Simulation summary

Calculations on Sr5CdO6 (Pmmm) with PBEsol yield a lattice constant a of 3.582 Å, a lattice constant b of 5.084 Å and a lattice constant c of 10.68 Å. With HSE06, we obtain for LiCo2O4 (P2/m) a largest spin moment on one atom of 1.068 μB. With PBE+D3(BJ), we obtain for V2CO2 (I-4m2) a lattice constant a of 3.096 Å, a lattice constant c of 12.44 Å, a density of 4.062 g/cm³, a mean distance to the nearest neighbour of 1.817 Å and a mean spacing of the layers of 6.221 Å. With rev-vdW-DF2, we obtain for CrPtSe4 (P-3m1) a density of states within about 0.4 eV of the Fermi level of 0.364 states/eV per atom, a spin polarisation near the Fermi level of 51.31 % and a largest spin moment on one atom of 2.702 μB. With SevenNet-l3i5 (machine-learned potential), we obtain for CsAlS2 (C2/c) a volume of 32.7 Å³/atom. Calculations on P substituting for N in rocksalt hafnium(III) nitride (1 in 16) with PBEsol yield a density of states within about 0.4 eV of the Fermi level of 0.290 states/eV per atom. With MACE-MPA-0 (machine-learned potential), we obtain for a neutral O interstitial in wurtzite gallium mononitride (36-atom cell, Ga-rich) a formation energy of 1.45 eV. Calculations on the (11-20) surface of Au2AgSn (P-6m2) (6.2 Å film) with LDA yield a mean distance to the nearest neighbour of 2.708 Å, a distance between the film's outermost nuclei of 4.312 Å and a shortest distance between two atoms of 2.686 Å. With MACE-MPA-0 (machine-learned potential), we obtain for CoNi2Si6(10-10) (P-3m1) (9.9 Å film) a surface energy of 1.43 J/m2. Calculations on the (001) surface of YSc2N3 (Immm) (4.9 Å film) with PBEsol yield a work function of 3.52 eV. With r²SCAN+D3(BJ)-ATM, we obtain for In substituting for Si in 3C-carborundum (1 in 27) a largest spin moment on one atom of 0.088 μB. Calculations on ordered ZnS0.5Te0.5(11-20) (R3m) (6.1 Å film) with WC yield an ionization energy of 5.52 eV. With r²SCAN+D3(BJ)-ATM, we obtain for Mg4Se3S (Pm-3m) a formation energy of -1.54 eV/atom. Calculations on a 2D sheet of 3R-niobium(IV) sulfide (3 layers) with r2SCAN yield a computed band gap of 0.00 eV. In the lab, bulk NbS2 (P63/mmc) shows a band gap of 0 eV (a metal, no gap). With PBE, we obtain for Mo substituting for Ta (site 2 of 2) in Ta4VC5 (R-3m) (1 in 16) (remark: doubtful: the cells may differ in a second way, such as a distortion that only some of them made, so their differences needn't come from the stated change) a density of states within about 0.4 eV of the Fermi level of 0.346 states/eV per atom. Calculations on SnGe2Te3(010) (Cm) (6.5 Å film) with TPSS yield an electron affinity of 4.25 eV. Calculations on a 2D sheet of ordered W0.5Mo0.5Te2 (C2/m) (1 layer) with LDA yield an electron affinity of 4.00 eV. With PBEsol, we obtain for Cs2PtCl5F (I4mm) a shear modulus (Hill average) of 6.52 GPa, a Young's modulus (Hill average) of 16.45 GPa, a highest zone-centre vibration of the computed cell of 513.2 cm⁻¹, an energy of mixing from Cs2PtF6 and Cs2PtCl6 in the Fm-3m structure of 12.74 meV/atom, a Poisson's ratio (Hill average) of 0.261 and a longitudinal speed of sound in a polycrystal of 2.179 km/s. Calculations on Al3As2Sb (I-4m2) with WC yield a computed widest gap near the Fermi level of 1.058 eV and a computed gap between filled and empty levels of 1.058 eV. With PBEsol, we obtain for the (11-20) surface of GeSb2Se4 (R-3m) (9.6 Å film) (remark: doubtful: the cell's symmetry or starting geometry may have kept it from a lower structure) a surface energy of 0.19 J/m2. With MACE-MPA-0 (machine-learned potential), we obtain for ordered Sn0.5Si0.5SSe (P1) a shear modulus (Hill average) of 10.49 GPa, a Young's modulus (Hill average) of 25.87 GPa, a highest zone-centre vibration of the computed cell of 469.4 cm⁻¹ and an energy of mixing from SiSSe and SnSSe in the P1 structure of -20.52 meV/atom. With PBE, we obtain for Ga2AlN3(11-20) (P3m1) (6.4 Å film) a mean distance to the nearest neighbour of 1.872 Å, a distance between the film's outermost nuclei of 4.919 Å and a shortest distance between two atoms of 1.806 Å. With PBEsol, we obtain for Lu2Pt2BiSb(11-20) (R3m) (9.2 Å film) a surface energy of 1.26 J/m2. Calculations on F substituting for O in Sr2GaVO6 (Fm-3m) (1 in 24) with PBE yield a net spin moment of the cell of 1 μB and a largest spin moment on one atom of 0.241 μB. With LDA, we obtain for Cr2SbTe (P-6m2) a net magnetic moment of 1.41 μB/atom. Calculations on monoclinic KO3Cl(010) (8.4 Å film) with BLYP yield an ionization energy of 6.56 eV. With HSE06@PBE, we obtain for β-indium(II) selenide a computed smallest direct gap of 1.069 eV. As measured, it has a band gap of 1.34 eV (as the energy of the lowest free exciton, at 17 K, by optical absorption, on a single crystal). Calculations on cadmium metastannate(001) (Pnma) (8.3 Å film) with LAK yield an ionization energy of 6.92 eV. Calculations on neutral P on the As site (next to 4 In) in ordered In0.6Al0.4P0.2As0.8 (Cm) (30-atom cell) with PBEsol yield a mean outward shift of the defect site's first shell of neighbours of -0.063 Å and a largest shift of a host atom of 0.069 Å. Calculations on Cl substituting for S (site 3 of 4) in a sheet of Mo3S4Se2 (1 in 12) with PBE (remark: doubtful) yield an ionization energy of 4.14 eV. Calculations on MnNiP(010) (Pnma) (6.9 Å film) with PBE yield a work function of 4.37 eV. With PBE, we obtain for Nb4C3N (P-6m2) a formation energy of -0.46 eV/atom.